Computed values

compound  space group  system  functional  result  experiment
Li2Sn3O7  #5  -  r²SCAN+rVV10  volume per atom 11 A^3/atom  -
LuYO2(O2)  #8  -  r2SCAN  shear modulus of elasticity 69 GPa; elastic modulus (E) 181 GPa  -
Pt8Cu  #139  (301)-oriented surface  r2SCAN  vacuum work function 5.6 eV  -
Li2FeO2  C2/m  -  HSE06  computed direct gap E_g^dir 2.96 eV; theoretical density 3.78 g/cm^3; E_hull (compound itself excluded from the hull) 73 meV/atom  -
LiGdMg2Mo6O16  P3m1  -  r²SCANh  computed energy band gap 1.7 eV  -
Na3AlO2(O2)  Imma  (121) surface  r2SCAN  E_surf 0.4 J/m2  -
TlBaF5  #148  point defect Ag_i  r2SCAN  partial atomic volume of a single added Ag atom -4.4 Å³; M_tot(host cell + one Ag atom) − M_tot(host cell) 0.00 μ_B  -
Y2OS2  Pnma  -  r2SCAN  volume per atom 19 A^3/atom  Y2OS2 (P21/c): volume 19.20 Å³/atom (293 K, diffraction)
YGaC  #63  -  r2SCAN  volume per atom 16 A^3/atom  -
BaSc4Ti22Tc24  P4/mmm  -  PBEsol  enthalpy of formation -0.4 eV atom⁻¹  -
V2AsSe  #11  (101)-oriented surface  PET-MAD  machine learning force field (MLFF) energy of nondissociative CO adsorption at MLFF-relaxed geometries -2.06 eV  -
La4Si2PO8Cl  #4  -  r²SCAN+rVV10  theoretical density 4.63 g/cm^3; E_hull (compound itself excluded from the hull) 206 meV/atom; cohesive energy E_c 6.52 eV atom⁻¹  -